{"formula": "MoReSe4", "sg": "R3m", "xc": "rev-vdW-DF2", "density [g cm⁻³]": 8.124, "average nearest-neighbor distance [angstrom]": 2.536, "lattice constant a [angstrom]": 3.317, "unit cell dimension c [angstrom]": 38.49, "⟨dNN⟩ (Se site, 3-fold coordination) [angstrom]": 2.537}
{"formula": "PbZrO2Se", "sg": "P4/mmm", "xc": "DFT-LDA", "average volume per atom [Å³ per atom]": 18.1}
{"formula": "Al2SeS", "case": "sheet", "xc": "r2SCAN meta-GGA", "VBM depth below vacuum [eV]": 6.18}
{"formula": "Fe3Pt2Ni3", "sg": "P4mm", "case": "-3% [110] uniaxial strain", "xc": "MACE-MPA-0 (machine-learned potential)", "average volume per atom [Å³ per atom]": 12.6}
{"formula": "AgNiPdSn", "sg": "P3m1", "xc": "DFT (PBEsol)", "⟨vF⟩ [10⁵ m/s]": 3.621}
{"formula": "Pt2Pd4GeSi2", "sg": "Amm2", "case": "+1.6% uniaxial strain along [001]", "xc": "DFT (PBE)", "average volume per atom [Å³ per atom]": 15.1}
{"formula": "argutite (GeO2)", "xc": "HSE06 hybrid DFT", "calculated minimum direct energy gap [eV]": 3.571, "lab value": "band gap = 4.68 eV (rutile)"}
{"formula": "SnPtS4", "sg": "P2/m", "case": "(001) in-plane biaxial strain of -2.25%", "xc": "MACE-MPA-0+D3(BJ) (machine-learned potential)", "total energy per atom referenced to zero strain [meV atom⁻¹]": 6.433, "mean in-plane stress σ∥ (positive = tensile) [GPa]": -2.274}
{"formula": "La4Ni3O8", "sg": "I4/mmm", "case": "+1% biaxial strain in the (100) plane", "xc": "DFT (PBE)", "average volume per atom [Å³ per atom]": 14.0, "lab value": "unstrained La4Ni3O8 (I4/mmm): volume = 13.72 Å³/atom (diffraction)"}
{"formula": "BAlN2", "sg": "P-4m2", "xc": "DFT (PBE)", "calculated minimum direct energy gap [eV]": 3.059}
{"formula": "TiSiO4", "sg": "Cmmm", "case": "(001) in-plane biaxial strain of +0.5%", "xc": "DFT (PBE)", "average volume per atom [Å³ per atom]": 9.4}
{"formula": "RuCuHg2", "sg": "P4/mmm", "case": "keeping the CoCuHg2 lattice", "xc": "DFT (PBE)", "average nearest-neighbor distance [angstrom]": 2.754, "⟨dNN⟩ (Ru site, 14-fold coordination) [angstrom]": 2.978}